Calculations on GdZr2Ni2RuSb3 in P3m1 with r2SCAN yield a magnetic moment of 0.0 μB per atom.

Calculations on mercury sulfide in Pnma (temperature: 600, bands: hse06, carriers: electrons, doping: 19) with phonons at Γ and the response to a field (r²SCAN) yield a static permittivity, as AMSET was given it of 14.2 and a polar phonon's effective energy of 18 meV.

With r2SCAN, we obtain for sodium tin niobium oxide (Na2SnNb3O9) in P3c1 a magnetic moment of 0.0 μB per atom.

Calculations on Ag2NiTeO5 in P-1 with r²SCAN+U yield a density of 6.55 g/cm³.

With r2SCAN, we obtain for Hf3S4 in Pnnm a magnetic moment of 0.0 μB per atom.

Calculations on tetrataenite (FeNi) with OFR2 yield a magnetic moment of 1.6 μB per atom. When FeNi (alloy, Fm-3m) is measured, the saturation moment per atom is 1.64 μB (magnetic induction).

With HSE06, we obtain for NdAl3(BO3)4 in R32 (remark: 4f levels left out) a computed least direct gap of 7.23 eV.

With r2SCAN, we obtain for VOF3 in P21/c a bulk modulus of 13 GPa.